DFT results

crystal; symmetry; system; theory; average volume per atom [A^3/atom]; expt.
LuMn₄Si₂; P4₂/mnm; -; DFT-r2SCAN; 15.4; -
LiC6Br; P-6m2; -; r2SCAN+rVV10; 13.8; -
NaMgFeF₆; R3; -; r2SCAN+U; 12.5; -
NiAsP; Cc; -; DFT-r2SCAN; 16.2; -
RbAgAl₂Se₄; P2; -; r2SCAN+rVV10; 30.4; -
Y3Mg2CoSi3; Amm2; -; DFT-r2SCAN; 19.8; -
RbYbBr₃; Pnma; -; r2SCAN+rVV10; 34.0; -
SiBO₃F; P2₁; -; r2SCAN+rVV10; 10.4; -
Sr₃CoO₅; P4̄3m; -; r2SCAN+U; 16.6; -
PbThF₆; P6̄m2; -; DFT-HSE06; 14.4; -
Cd₃Sb₂; P4₂/nmc; -; r2SCAN+rVV10; 30.3; -
AgBi₂F₁₂; P1̄; -; r2SCAN+rVV10; 14.2; volume = 15.20 Å³/atom (diffraction)
Cs₂Ba₃Cu₂Sb₂S₁₀; C2/m; -; r2SCAN+rVV10; 26.3; -
CrNbF6; P-1; -; r2SCAN+rVV10; 13.2; CrNbF6 (I4/mmm): volume = 16.22 Å³/atom (293 K, diffraction)
cubic cesium triiodogermanate; Pm3̄m; -; r2SCAN+rVV10; 40.6; CsGeI3 (R3m): volume = 42.79 Å³/atom (293 K, diffraction)
KNb₂O₅; P2₁/m; -; DFT-r2SCAN; 15.7; -
KBeH3; Pnma; -; DFT-r2SCAN; 13.2; KBeH3 (P21/c): volume = 16.82 Å³/atom (diffraction)
RbCr2OSe2; P4/mmm; -; DFT-r2SCAN; 20.4; -
LiSmO2; Pnma; -; DFT-r2SCAN; 13.4; -
Li₄Ag₂Ga; Pmma; -; r2SCAN+rVV10; 17.3; -
YGaTeO₆; P3̄1c; -; DFT-r2SCAN; 12.2; -
Sr4Ni2O3(AsO4)2; R-3m; -; DFT-r2SCAN; 13.2; -
MgV₄S₅; P1̄; -; r2SCAN+rVV10; 16.3; -
HfNb2V6; P-3m1; no spin; DFT-PBE; 15.6; -